Calculated properties

Crystal & Space group & Case & Method & V/N [Å³/atom] & measured \\
\hline
Mn₄CoRh₇Al₄ & P4̄3m & - & SevenNet-0 (machine-learned potential) & 13.6 & - \\
LaCuF4 & P4/mmm & - & PET-MAD-S 1.6 (machine-learned potential) & 14.3 & - \\
Ga₂SeS & P2/m & - & DFT-PBEsol & 21.2 & - \\
Co₆PtPd & P4/mmm & +3.6% [110] uniaxial strain & DFT-PBEsol & 11.8 & - \\
Y₂AuZn & Fm3̄m & - & BLYP & 23.8 & - \\
InAl2Ga2Sb5 & Cm & Imm2 order & DFT-PBEsol & 30.0 & - \\
Y₃RuGa₃Ge₂ & P6̄2m & - & PET-MAD-S 1.6 (machine-learned potential) & 19.7 & - \\
C₅H₅Br₃GaN & P2₁/c & - & DFT (LDA) & 14.4 & volume 16.45 Å³/atom (123 K, diffraction) \\
Al₅InP₂As₄ & P3m1 & - & PET-OMAD-S (machine-learned potential) & 22.8 & - \\
Fe₃Ni₂ & P4/mmm & +1.6% [100] uniaxial strain & DFT-PBEsol & 10.9 & - \\
Hf4AlC2Se & P-6m2 & -0.75% biaxial strain in the (0001) plane & SG4 & 15.7 & - \\
Fe₄Pt₆CoNi & P4/mmm & pressurized to 8 GPa & SevenNet-l3i5 (machine-learned potential) & 13.1 & - \\
TiV₂MoO₆ & R3 & - & DFT-PBEsol & 9.9 & - \\
YSb2 & P4/nmm & - & DFT-HSE06 & 27.3 & - \\
MoRe₂B₄ & Immm & - & DFT-r2SCAN & 9.5 & - \\
Na₂CuSbS₄ & I4̄2m & - & DFT-PBEsol & 24.0 & - \\
Sc₃AlO & Pm3̄m & biaxial ε∥ = +1.5%, (111) plane & DFT-PBEsol & 16.7 & - \\
CaAlBr6 & Fm-3m & - & AM05 & 37.2 & - \\
InAl₄NAs₄ & Imm2 & - & GFN1-xTB (tight binding) & 20.0 & - \\
HgZnSe₂ & P4̄m2 & Pm-type order, 67% pairs of dissimilar atoms & DFT-HSE06 & 26.2 & - \\
alpha-Zn2V2O7 & C2/c & at 4.5 GPa & DFT-r2SCAN & 11.7 & Zn2V2O7 (C2/m) at ambient pressure: volume 12.71 Å³/atom (diffraction) \\
TiNb₂Ru₄Al & R3̄m & biaxial ε∥ = +2%, (0001) plane & DFT-PBEsol & 14.9 & - \\
CdCrRh₂ & P4/mmm & - & AM05 & 14.1 & - \\
CoNiSi₂ & P2₁ & biaxial ε∥ = +1.2%, (010) plane & DFT-r2SCAN & 10.9 & - \\